When Fe2Al2Si3 (Im-3m) is calculated with DFT (r2SCAN), the mean atomic volume is 13.0 Å3/atom.
We ran DFT (r2SCAN) on FeIr₃Al₂ intermetallic (P-3m1) and found that its crystallographic density D_x is 14.10 g/cm³, its cohesive energy is 6.29 eV per atom and its total DOS at the Fermi energy is 0.23 per eV per atom.
We ran r²SCAN+rVV10 on scandium tin nitride (Sc₂Sn₃N₄) (P3m1) and found that its mean atomic volume is 17.6 Å3/atom.
We ran r²SCAN+U on ordered In₀.₅Ga₀.₅VO₃ (C2/m) and found that its mean atomic volume is 11.6 Å3/atom.
When MgSiO₃ post-perovskite is calculated with DFT (r2SCAN), the electronic dielectric permittivity ε_el (r2SCAN meta-GGA) is 3.18. In the lab, MgSiO3 (Pbca) shows an electronic permittivity of 2.69 (along b, 60 K, polarised infrared reflectance).
When α-NbO₂ (I4₁/a) is calculated with r²SCANh, the mean atomic volume is 11.7 Å3/atom. Measurements on it find a volume of 11.72 Å³/atom (diffraction).
We ran DFT (r2SCAN) on lithium telluride (Li₃Te₂) (C2) and found that its calculated energy band gap is 1.02 eV.
We ran r²SCAN+rVV10 on tantalum niobium selenide (TaNb₂Se₅) (P2₁/m) (remark: the magnetic order is undecided) and found that its maximum local magnetic moment is 1.07 Bohr magnetons, its saturation magnetic polarisation J_s is 0.05 T, its absolute spin polarisation at the Fermi level is 21 % and its energy advantage of parallel spin alignment over the best alternative arrangement is -1 meV per magnetic atom.
When AlB (R-3m) is calculated with DFT (r2SCAN), the crystallographic density D_x is 2.97 g/cm³, the energy above the lowest-energy combination of other phases is 56 meV atom⁻¹, the cohesive energy is 4.88 eV per atom and the total DOS at the Fermi energy is 0.18 per eV per atom.
When Ga2GeO5 (Cmcm) is calculated with DFT (r2SCAN), the mean atomic volume is 10.7 Å3/atom.
We ran DFT (r2SCAN) on BiCr2O5 (P212121) and found that its energy gain of the lowest magnetic state found (collinear or noncollinear) over the trial's own order is 0.5 meV per magnetic atom, its stabilisation energy of non-collinear magnetic order at fixed crystal structure is 0.0 meV per magnetic atom, its spin-spin angle θ_ij of the nearest noncollinear pair is 32 °, its noncollinear stabilization energy relative to the most stable collinear configuration is 0.5 meV per magnetic atom, its energy gain of noncoplanar order over the lowest coplanar or collinear state is 0.0 meV per magnetic atom and its E_FM − E_min (minimum over collinear and non-collinear orders) is 8 meV per magnetic atom.
When sodium vanadium sulfide (NaVS₂) (I-42d) is calculated with DFT (r2SCAN), the crystallographic density D_x is 2.43 g/cm³, the energy above the lowest-energy combination of other phases is 141 meV atom⁻¹, the cohesive energy is 4.10 eV per atom and the total DOS at the Fermi energy is 0.05 per eV per atom.
When thulium scandium sulfide (Tm₃ScS₆) (F222) is calculated with DFT (r2SCAN) (remark: 4f moments left out), the magnetic moment per atom is 0.00 μB/atom.
We ran hybrid DFT (HSE06) on manganese aluminum oxide (MnAl₄O₈) (P2₁/c) and found that its calculated minimum direct band gap is 2.90 eV, its crystallographic density D_x is 4.33 g/cm³ and its energy above the lowest-energy combination of other phases is 30 meV atom⁻¹.
We ran DFT (r2SCAN) on ScRhCu₂ intermetallic (P2₁/m) and found that its crystallographic density D_x is 8.09 g/cm³, its energy above the lowest-energy combination of other phases is 54 meV atom⁻¹, its cohesive energy is 4.80 eV per atom and its total DOS at the Fermi energy is 0.32 per eV per atom.
We ran DFT (r2SCAN) on niobium indium silicide (Nb₃In₆Si) (P-42₁m) and found that its mean atomic volume is 21.9 Å3/atom.
We ran DFT (r2SCAN) on thorium manganese silicide (ThMn₂Si₂) (I4/mmm) and found that its bulk modulus is 106 GPa.
When Ti₅Ni₈Ga₃ intermetallic (Pm-3m) is calculated with DFT (PBEsol), the bulk modulus is 179 GPa.
When Mn(SCN)₂ (C2/m) is calculated with r²SCAN+rVV10, the formation energy is -0.09 eV per atom.
We ran LDA+U, by the generalised Bloch theorem on CoFeSc₂GaO₇ (P6₃mc) and found that its spin-spiral period from the generalized Bloch theorem is 5 Å.
We ran DFT (r2SCAN) on TiMo3Sn2 (C2/m) and found that its crystallographic density D_x is 8.20 g/cm³, its energy above the lowest-energy combination of other phases is 27 meV atom⁻¹, its cohesive energy is 4.78 eV per atom and its total DOS at the Fermi energy is 0.41 per eV per atom.
When tantalum tungsten manganese germanide (TaWMn₃Ge) (P6₃mc) is calculated with DFT (r2SCAN) (remark: the magnetic order is undecided), the magnetic moment per atom is 0.00 μB/atom.
When actinium germanide (Ac₅Ge₈) (C2/c) is calculated with hybrid DFT (HSE06), the magnetic moment per atom is 0.00 μB/atom.
We ran DFT (r2SCAN) on VMn₂Pd₃ intermetallic (Amm2) (remark: the magnetic order is undecided) and found that its magnetic moment per atom is 0.00 μB/atom.